DFT results

When orthorhombic Ti-Nb-V-Zn compound Ti₆Nb₂VZn₃ in Cmmm (+2.4% biaxial strain in the (001) plane) is calculated with HSE, the V/N is 16.4 A^3/atom.

When orthorhombic TaNb₅AsP₅ in Imm2 is calculated with GGA-PBEsol, the V/N is 15.8 A^3/atom.

When orthorhombic gallium aluminum nitride (Ga₂Al₃N₅) in Imm2 (at 15 GPa) is calculated with HSE, the calculated direct gap Eg,dir is 4.686 eV. As measured, Ga2Al3N5 (alloy, P63mc) has a band gap of 5.0 eV (film, 10 K, band-edge photoluminescence peak).

We ran LDA+U on monoclinic MgV₂O₂F₈ in C2/m (remark: doubtful) and found that its mh* (harmonic average over directions) is 6.830 m_0.